First-principles data

SevenNet-l3i5 (machine-learned potential) gives InGaSb2 [P3m1] (remark: without LO-TO splitting) a top zone-centre optical mode of 177 cm^-1.
In the lab, Co (hcp, P63/mmc) shows a work function of 5.1 eV ((0001) face, 300 K, photoemission). DFT-LDA predicts that the (0001) surface of dhcp Co [P63/mmc] (6.0 Å film) has a WF of 5.39 eV.
SCAN predicts that a substitutional bismuth impurity at the tin site (BiSn) in t-barium tetrafluorostannate (1 in 4) (remark: doubtful) has a net spin magnetisation per cell of 0.333 μ_B and a largest single-site spin moment (m_max) of 0.133 μ_B.
DFT (PBEsol) predicts that a substitutional oxygen impurity at the carbon site (OC) (next to 2 Nb and 3 Ta) in hexagonal Ta2NbC3 [P-6m2, hexagonal] (1 in 18) has a near-Fermi-level density of states (DOS, window half-width ≈ 0.4 eV) of 0.444 states/eV per atom.